Computed values

According to r²SCAN, InGa2Sb3 [I-4m2] (+2.4% biaxial strain in the (100) plane, other dimensions held) has a ΔE vs. the undeformed cell of 11.73 meV/atom and a mean in-plane normal stress in the tension-positive convention of 2.502 GPa.
At the PBE level, monoclinic Ga [C2/c, No. 15] (remark: doubtful) shows a ⟨v$_{F}$⟩ of 13.74 10⁵ m/s.
At the PBE+U level, monoclinic KFe$_{2}$F$_{5}$ [C2/c, No. 15] shows a largest single-site spin moment (m$_{max}$) of 3.790 μ_B.
According to MACE-MPA-0 (machine-learned potential), hexagonal MgZn$_{4}$O$_{5}$ [P6$_{3}$mc, No. 186] has a bulk modulus K of 129 GPa.
At the PBE level, TiMoAl6 [P4/mmm] (+1% uniaxial strain along [001]) shows an a-axis lattice constant of 3.808 angstrom, a c lattice constant of 8.569 angstrom, a ρ$_{calc}$ of 4.086 g cm⁻³, a mean nearest-neighbour distance of 2.693 angstrom, a shortest Al–neighbor distance in the first coordination shell of 2.693 angstrom and a d$_{max}$ from Al to its first coordination shell of 2.875 angstrom.
At the LDA level, rhombohedral PCl$_{3}$ [R$\bar{3}$, No. 148] (at a pressure of 1 GPa) (remark: doubtful: it relaxed to a cell whose proportions differ from the given one's by over 8%) shows a volume per atom of 23.5 A^3/atom.
At the r²SCAN level, monoclinic Fe$_{3}$Se$_{4}$ [C2/m, No. 12] (spin-polarized, FM) shows a near-Fermi-level density of states (DOS, window half-width ≈ 0.4 eV) of 0.557 states/eV per atom, a spin polarization near the Fermi level of -16.22 % and a largest single-site spin moment (m$_{max}$) of 1.669 μ_B. Experiment gives Fe3Se4 (monoclinic Cr3S4 type, C2/m) an ordered moment of 2.89 μB (powder, for Fe, 4.2 K, neutron diffraction).
According to PET-OMAD-S (machine-learned potential), rhombohedral CdHgS$_{2}$ [R3m, No. 160] has a volume per atom of 25.0 A^3/atom.
According to PBEsol, orthorhombic VRuNb$_{2}$O$_{8}$ [Immm, No. 71] (+1% equibiaxial strain in (001)) (remark: doubtful) has a d$_{max}$ from Ru to its first coordination shell of 2.050 angstrom and a strain perpendicular to the (001) plane of -0.460 %.
At the PBEsol level, trigonal BaAuInAs$_{2}$ [P3m1, No. 156] (uniaxial strain ∥ [0001]: +3%) shows an average strain perpendicular to the loading direction of -0.471 %.
At the SCAN level, orthorhombic KBiHf$_{2}$O$_{6}$ [Pmm2, No. 25] (uniaxial strain ∥ [010]: +3%) shows a ΔE vs. the undeformed cell of 7.664 meV/atom and a longitudinal stress in uniaxial tension (+) or compression (−) of 5.805 GPa.
According to PBE, alpha-Si3N4 [P31c] (+1.6% biaxial strain in the (11-20) plane) has a m$_{e}$* of 0.46 m_e. Experiment gives Si3N4 (amorphous) an electron mass of 0.5 m_e (film, approximate value).
At the PBEsol level, orthorhombic YScAl$_{2}$N$_{4}$ [Pmmm, No. 47] shows a m$_{e}$* of 0.21 m_e.
At the MEAM (force field) level, cubic CoAl$_{3}$ [Pm$\bar{3}$m, No. 221] (uniaxial strain ∥ [111]: +3%) shows a lowest Γ-point phonon frequency excluding acoustic modes (imaginary reported as negative) of 164.6 cm^-1.
At the GFN1-xTB (tight binding) level, trigonal W$_{4}$S$_{7}$Se [P3m1, No. 156] (+2.4% strain along the [1$\bar{1}$00] axis, no transverse cell relaxation) shows a computed VBM–CBM gap of 0.98 eV.
According to PBE, tetragonal SnBi$_{2}$Te$_{4}$ [I$\bar{4}$m2, No. 119] has a ρ$_{calc}$ of 6.903 g cm⁻³, a mean nearest-neighbour distance of 3.148 angstrom, an a-axis lattice constant of 6.327 angstrom, a c lattice constant of 12.58 angstrom and an average nearest-neighbor distance at the 6-coordinate Sn site of 3.159 angstrom. Experimentally, SnBi2Te4 (trigonal, R-3m) has a density of 7.49 g/cm³ (calculated from lattice parameters).
According to rev-vdW-DF2, trigonal InBN$_{2}$ [P3m1, No. 156] has a ρ$_{calc}$ of 6.047 g cm⁻³, a mean nearest-neighbour distance of 1.865 angstrom, an a-axis lattice constant of 2.866 angstrom and a c lattice constant of 17.79 angstrom.
According to r2SCAN+D3(BJ), Mo4SSe7 [P3m1] (-1% biaxial strain in the (0001) plane) has a hole effective mass m$_{h}$* harmonically averaged over directions of 1.223 m_e, a ΔE vs. the undeformed cell of 3.179 meV/atom and a mean in-plane normal stress in the tension-positive convention of -2.425 GPa.
According to PET-OMAD-S (machine-learned potential), trigonal ZnSiN$_{2}$ [P3m1, No. 156] (+2.4% equibiaxial strain in (0001)) has a lowest Γ-point phonon frequency excluding acoustic modes (imaginary reported as negative) of 167.3 cm^-1.
According to PBEsol, trigonal GaAlN$_{2}$ [P3m1, No. 156] (+0.5% equibiaxial strain in (0001)) has an a-axis lattice constant of 3.163 angstrom, a c lattice constant of 5.088 angstrom, a ρ$_{calc}$ of 4.698 g cm⁻³, a mean nearest-neighbour distance of 1.913 angstrom, a shortest Al–neighbor distance in the first coordination shell of 1.900 angstrom and a d$_{max}$ from Al to its first coordination shell of 1.913 angstrom.
At the PBEsol level, rhombohedral Sn$_{3}$PtS$_{8}$ [R$\bar{3}$m, No. 166] (+0.8% equibiaxial strain in (0001)) shows a strain perpendicular to the (0001) plane of -0.318 %.
At the rev-vdW-DF2 level, TiNbRuAl [F-43m] (at 10 GPa) shows a near-Fermi-level density of states (DOS, window half-width ≈ 0.2 eV) of 1.195 states/eV per atom and a ⟨v$_{F}$⟩ of 2.639 10⁵ m/s.
According to rev-vdW-DF2, cubic CsRbSbTlCl$_{6}$ [F$\bar{4}$3m, No. 216] has a computed VBM–CBM gap of 1.35 eV.
According to PBEsol, monoclinic TaWCN [Cm, No. 8] (uniaxial strain ∥ [010]: +3%) has a volume per atom of 10.7 A^3/atom.
At the PBE level, InGa2N3 [I-4m2] (-1% uniaxial strain along [001]) shows a volume per atom of 13.3 A^3/atom.
At the r²SCAN level, monoclinic Ba$_{2}$Hg$_{3}$Ni$_{7}$O$_{14}$ [C2/m, No. 12] shows a magnetization M of 0.14 Bohr magnetons per atom.
According to PBE, Mg4SnN4 [P-43m] has an elastic stiffness c44 of 75.44 GPa, a VRH Poisson's ratio of 0.214, a speed of sound (longitudinal, polycrystalline) of 7.537 km/s, a speed of sound (shear waves, polycrystal) of 4.547 km/s and a Debye temperature Θ$_{D}$ from the average sound velocity of 629.8 K.
At the GFN1-xTB (tight binding) level, rhombohedral HfSi$_{2}$N$_{4}$ [R3m, No. 160] (-3% equibiaxial strain in (11$\bar{2}$0)) shows a computed E$_{g}$^dir of 1.320 eV.
At the PBE level, cubic NiMn$_{2}$Se$_{4}$ [Fd$\bar{3}$m, No. 227] (uniaxial strain ∥ [001]: -1.5%) (remark: doubtful) shows a magnetization M of 0.83 Bohr magnetons per atom.
At the PBE level, tetragonal V$_{4}$Au$_{5}$ [I4/mmm, No. 139] shows a computed VBM–CBM gap of 0.00 eV.
According to WC, tetragonal LiInSe$_{2}$ [P$\bar{4}$m2, No. 115] (remark: without LO-TO splitting) has a highest Γ-point phonon frequency of 356 cm^-1.
At the GFN1-xTB (tight binding) level, SiGe [P63mc] (on the lattice of SiSn) shows a bulk modulus K of 62 GPa.